Calculated properties

PbAl₂Si₂O₈ (P-3) | HSE06 | enthalpy of formation -2.77 eV atom⁻¹
PdAuIn₂ (P-3m1) | TM | density of states within about 0.4 eV of the Fermi energy 0.403 states/eV per atom
NaBaAs (F-43m) | r2SCAN | D_calc 3.727 g/cm³ | average nearest-neighbour interatomic distance 3.241 Å | unit-cell parameter a 7.485 Å | ⟨d⟩ from the As site to its 8 NNs 3.241 Å
LaNi2P2 (I4/mmm) | PET-OMAD-S (machine-learned potential) | C44 83.51 GPa | Poisson's ratio (Hill) 0.263 | polycrystalline P-wave velocity 5.440 km s⁻¹ | transverse elastic wave velocity in the polycrystal 3.087 km s⁻¹ | Debye temperature from elastic constants 415.0 K; vs observed: Debye temperature = 426 K (ThCr2Si2-type body-centred tetragonal, ceramic, calorimetric, low-temperature heat capacity)
YRuZn (P-6m2) | r2SCAN | enthalpy of formation -0.29 eV atom⁻¹
GaAl5N6 (P31m) | PBEsol | B0 200 GPa
Ag₂ZnSiTe₄ (I-42m) | r2SCAN | conduction-band effective mass 0.09 m_0
zinc blende SnGe, under biaxial strain of -2.25% in the (110) plane, other dimensions fixed | GFN1-xTB (tight binding) | ΔE vs. the undeformed cell 13.20 meV per atom | mean in-plane normal stress in the tension-positive convention -3.527 GPa